HfTiO4 (hafnium titanate) [P21/m]; GGA-PBE; a-axis lattice constant: 6.046 angstrom; b: 3.634 angstrom; lattice parameter c: 6.973 angstrom; density: 6.790 g/cm3; mean nearest-neighbour (NN) spacing: 1.913 angstrom; cell angle beta (conventional cell): 112.0 °; vs lab value: HfTiO4 (Pbcn): density 7.21 g/cm³
tetragonal barium titanium oxide [P4mm]; r²SCAN; a-axis lattice constant: 3.982 angstrom; density: 5.983 g/cm3; mean nearest-neighbour (NN) spacing: 2.096 angstrom; vs lab value: a = 3.99, c = 4.04 Å (tetragonal perovskite), density 6.02 g/cm³ (300 K)
InGa2AlSb2As2 [Cm], at a pressure of 1 GPa; GGA-PBE; a-axis lattice constant: 14.20 angstrom; b: 4.285 angstrom; lattice parameter c: 7.402 angstrom; density: 5.047 g/cm3; mean nearest-neighbour (NN) spacing: 2.550 angstrom; shortest Sb–neighbor distance in the first coordination shell: 2.644 angstrom
CoCr2O4 (cobalt chromite) [F-43m], (111) biaxial strain, ε = -0.75%; r²SCAN; a-axis lattice constant: 8.315 angstrom; density: 5.245 g/cm3; mean nearest-neighbour (NN) spacing: 1.967 angstrom; shortest Co–neighbor distance in the first coordination shell: 1.957 angstrom; distance from Co to its farthest first-shell neighbor: 1.964 angstrom; relative change in the (111) interplanar spacing: 0.632 %; vs lab value: unstrained CoCr2O4 (Fd-3m): density 5.14 g/cm³ (298 K)
Li2MnS2O8 [P21/c]; PBE+U; a-axis lattice constant: 5.048 angstrom; b: 8.427 angstrom; lattice parameter c: 8.999 angstrom; cell angle beta (conventional cell): 120.9 °; vs lab value: a = 4.992, b = 8.34, c = 8.861 Å (powder diffraction, on the paper's own axes)
Zr2VRu3Si3 [Amm2], uniaxial strain ε = -1.5% along [100]; GGA-PBEsol; a-axis lattice constant: 3.583 angstrom; b: 11.15 angstrom; lattice parameter c: 6.649 angstrom; density: 7.761 g/cm3; mean nearest-neighbour (NN) spacing: 2.501 angstrom; shortest Zr–neighbor distance in the first coordination shell: 2.725 angstrom
TaW3Mo2 [Cm], uniaxial strain ε = -3% along [010]; r²SCAN; a-axis lattice constant: 9.657 angstrom; b: 4.378 angstrom; lattice parameter c: 5.566 angstrom; density: 16.00 g/cm3; mean nearest-neighbour (NN) spacing: 2.706 angstrom; shortest Mo–neighbor distance in the first coordination shell: 2.708 angstrom
HfSnS2Se2 [P3m1], at a pressure of 1 GPa; PBE+D3(BJ); a-axis lattice constant: 3.684 angstrom; lattice parameter c: 11.77 angstrom; density: 6.234 g/cm3; mean nearest-neighbour (NN) spacing: 2.600 angstrom; shortest Sn–neighbor distance in the first coordination shell: 2.590 angstrom; distance from Sn to its farthest first-shell neighbor: 2.680 angstrom
Ge6SSe2Te3 [C2], (001) biaxial strain, ε = +0.5%; GGA-PBE; a-axis lattice constant: 7.124 angstrom; b: 13.01 angstrom; lattice parameter c: 7.084 angstrom; density: 5.452 g/cm3; mean nearest-neighbour (NN) spacing: 2.667 angstrom; shortest Ge–neighbor distance in the first coordination shell: 2.469 angstrom
Li4AlGa3O8 [P1], -1.2% biaxial strain in the (001) plane; r²SCAN; a-axis lattice constant: 4.920 angstrom; b: 5.304 angstrom; lattice parameter c: 6.399 angstrom; density: 3.897 g/cm3; mean nearest-neighbour (NN) spacing: 1.847 angstrom; shortest Al–neighbor distance in the first coordination shell: 1.761 angstrom
GaAlN2 [P3m1], P3m1-type order, 25% pairs of dissimilar atoms; GGA-PBEsol; a-axis lattice constant: 3.147 angstrom; lattice parameter c: 10.18 angstrom; density: 4.744 g/cm3; mean nearest-neighbour (NN) spacing: 1.911 angstrom
MnPtTe2 [P-3m1]; GGA-PBE; a-axis lattice constant: 4.290 angstrom; lattice parameter c: 5.552 angstrom; density: 9.482 g/cm3; mean nearest-neighbour (NN) spacing: 2.799 angstrom; shortest Mn–neighbor distance in the first coordination shell: 2.776 angstrom; distance from Mn to its farthest first-shell neighbor: 2.822 angstrom
Ti2CuAl [Cmmm], uniaxial strain ε = +2.4% along [100]; r²SCAN; a-axis lattice constant: 5.529 angstrom; b: 7.658 angstrom; lattice parameter c: 2.868 angstrom; density: 5.095 g/cm3; mean nearest-neighbour (NN) spacing: 2.763 angstrom; shortest Ti–neighbor distance in the first coordination shell: 2.763 angstrom
CuInSSe [I212121], -1.5% biaxial strain in the (001) plane; LDA; a-axis lattice constant: 5.476 angstrom; b: 5.491 angstrom; lattice parameter c: 11.46 angstrom; density: 5.579 g/cm3; mean nearest-neighbour (NN) spacing: 2.334 angstrom; shortest Se–neighbor distance in the first coordination shell: 2.386 angstrom
Ga5AlAs6 [P3m1]; GGA-PBEsol; a-axis lattice constant: 4.007 angstrom; lattice parameter c: 19.60 angstrom; density: 5.027 g/cm3; mean nearest-neighbour (NN) spacing: 2.451 angstrom; shortest As–neighbor distance in the first coordination shell: 2.448 angstrom; distance from As to its farthest first-shell neighbor: 2.459 angstrom
AlB5N6 [Cm], (001) biaxial strain, ε = +1.6%; LDA; a-axis lattice constant: 14.03 angstrom; b: 2.657 angstrom; lattice parameter c: 4.280 angstrom; density: 3.437 g/cm3; mean nearest-neighbour (NN) spacing: 1.574 angstrom; shortest B–neighbor distance in the first coordination shell: 1.501 angstrom
HfTa3C4 [Pm-3m], (111) biaxial strain, ε = +1%; GGA-PBE; a-axis lattice constant: 4.533 angstrom; density: 13.72 g/cm3; mean nearest-neighbour (NN) spacing: 2.267 angstrom; shortest Hf–neighbor distance in the first coordination shell: 2.267 angstrom; distance from Hf to its farthest first-shell neighbor: 2.267 angstrom; relative change in the (111) interplanar spacing: -0.681 %
HfSnO4 [P4/mmm]; r²SCAN; a-axis lattice constant: 3.578 angstrom; lattice parameter c: 5.060 angstrom; density: 9.259 g/cm3; mean nearest-neighbour (NN) spacing: 2.189 angstrom
LaAsO4 (lanthanum arsenate) [I41/amd], at a pressure of 4 GPa; LDA; a-axis lattice constant: 7.225 angstrom; lattice parameter c: 6.476 angstrom; density: 5.458 g/cm3; mean nearest-neighbour (NN) spacing: 1.807 angstrom; volumetric strain: -2.850 %
MoWO5 [I4mm], at 3 GPa; GGA-PBE; a-axis lattice constant: 5.255 angstrom; lattice parameter c: 8.917 angstrom; density: 4.853 g/cm3; mean nearest-neighbour (NN) spacing: 1.871 angstrom; ⟨dNN⟩ (Mo site, 5-fold coordination): 1.892 angstrom
Ba2Zr6BCl17 [I4/m], at a pressure of 1.5 GPa; GGA-PBEsol; a-axis lattice constant: 11.18 angstrom; lattice parameter c: 9.753 angstrom; density: 3.909 g/cm3; mean nearest-neighbour (NN) spacing: 2.517 angstrom; shortest B–neighbor distance in the first coordination shell: 2.275 angstrom; distance from B to its farthest first-shell neighbor: 2.295 angstrom; vs lab value: Ba2Zr6BCl17 (I4/m) at ambient pressure: a = 11.473, c = 9.881 Å (diffraction)
Mo4S6SeTe [Pm], at a pressure of 8 GPa; PBE+D3(BJ); a-axis lattice constant: 5.422 angstrom; b: 3.136 angstrom; lattice parameter c: 11.70 angstrom; density: 6.531 g/cm3; mean nearest-neighbour (NN) spacing: 2.411 angstrom; shortest Mo–neighbor distance in the first coordination shell: 2.364 angstrom
SnGeSeTe [Pm], at a pressure of 1 GPa; rev-vdW-DF2; a-axis lattice constant: 4.518 angstrom; b: 4.149 angstrom; lattice parameter c: 11.49 angstrom; density: 6.134 g/cm3; mean nearest-neighbour (NN) spacing: 2.726 angstrom; shortest Ge–neighbor distance in the first coordination shell: 2.537 angstrom
TbNi5Ga [Pnma]; GGA-PBE; a-axis lattice constant: 7.862 angstrom; b: 4.819 angstrom; lattice parameter c: 9.949 angstrom